Simulation summary

compound	symmetry	case	measured	method	remark	result
ordered AlP0.2Sb0.8	#82	neutral aluminum-site vacancy (V_Al) (next to 4 Sb), calculated in a cell of 40 atoms	-	r2SCAN meta-GGA	doubtful: the moment doesn't fit the electron count, so bands are partly filled on this k-mesh	total magnetic moment per cell 0.750 μ_B; maximum atom-resolved spin moment 0.071 μ_B
Ag2ZnSiS4	#31	(010) facet, 13.8 Å slab	-	r²SCAN+SOC	-	E_vac − E_CBM 3.47 eV
Ca6S5	#12	-	-	GGA-PBEsol	without LO-TO splitting	highest-frequency Γ mode without LO–TO splitting 264 cm⁻¹
SrCuSeF	P4/nmm	(100) surface, 6.0 Å film	SrCuSeF (P4/nmm): band gap 2.8 eV (film, UV-vis-NIR optical transmission)	GW (G0W0@PBEsol)	-	calculated direct band gap 2.328 eV